{"formula": "Mg6HgO7", "sg": "I4/mmm", "xc": "r2SCAN", "theoretical VBM–CBM gap [eV]": 0.0}
{"formula": "MgGeN2 (magnesium germanium nitride)", "sg": "I-42d, No. 122", "xc": "DD-PBE0", "theoretical VBM–CBM gap [eV]": 4.2, "measured": "MgGeN2 (Pna21): band gap = 4.28 eV (film, optical transmittance)"}
{"formula": "CaZn2Ga3", "sg": "P6/mmm", "xc": "r²SCAN+SOC", "theoretical VBM–CBM gap [eV]": 0.0}
{"formula": "MgSe2", "sg": "Pnnm, No. 58", "xc": "DD-PBE0", "theoretical VBM–CBM gap [eV]": 1.9}
{"formula": "MgHf3N4", "sg": "Pm-3m, No. 221", "case": "strained +2.4% in shear between [001] and [110]", "xc": "HSE06", "theoretical VBM–CBM gap [eV]": 0.0}
{"formula": "CsRbH2S2", "sg": "Pm, No. 6", "case": "(100) biaxial strain, ε_∥ = +1.5%, ε_⊥ = 0", "xc": "TASK", "theoretical VBM–CBM gap [eV]": 5.6}
{"formula": "WSeTe", "sg": "Cm, No. 8", "xc": "optB88-vdW", "theoretical VBM–CBM gap [eV]": 0.7}
{"formula": "2H-molybdenum(IV) telluride", "case": "strained +1.2% in shear between [11-20] and [0001]", "xc": "HISS+SOC", "theoretical VBM–CBM gap [eV]": 1.1, "measured": "unstrained MoTe2 (2H, P63/mmc): band gap = 0.88 eV (300 K, infrared measurement at ambient conditions)"}
{"formula": "In3VO4", "sg": "Imm2, No. 44", "xc": "PBEsol", "theoretical VBM–CBM gap [eV]": 0.9}
{"formula": "SrMgZn2F8", "sg": "Cmmm, No. 65", "case": "biaxially strained by +0.8% in the (001) plane", "xc": "HSE06", "theoretical VBM–CBM gap [eV]": 7.3}
{"formula": "CsNaCdTe2", "sg": "I-4m2, No. 119", "xc": "HSE06", "theoretical VBM–CBM gap [eV]": 2.0}
{"formula": "V3O4", "sg": "I4/mmm, No. 139", "case": "fixed Ti3O4 cell", "xc": "PBEsol", "remark": "doubtful", "theoretical VBM–CBM gap [eV]": 0.0}
{"formula": "Fr2ZnF5", "sg": "P4/mmm", "case": "-1% uniaxial strain along [110]", "xc": "r2SCAN", "theoretical VBM–CBM gap [eV]": 0.0}
{"formula": "In3GaAlP5", "sg": "Cm, No. 8", "case": "under 4 GPa", "xc": "DD-RSH-CAM", "theoretical VBM–CBM gap [eV]": 2.1}
{"formula": "ScRhPt2", "sg": "P4/mmm, No. 123", "xc": "HISS", "theoretical VBM–CBM gap [eV]": 0.0}
{"formula": "Ga4Al4TeSe7", "sg": "P3m1, No. 156", "case": "-2% strain applied along the [11-20] axis", "xc": "DD-RSH-CAM+SOC", "theoretical VBM–CBM gap [eV]": 1.1}